Within HSE06@PBE, WSSe [P-6m2] is found to have a computed band gap of 1.3 eV. In experiments on WSSe (P3m1), the optical gap is 1.9 eV (film, 1 layer, 0 K, photoluminescence).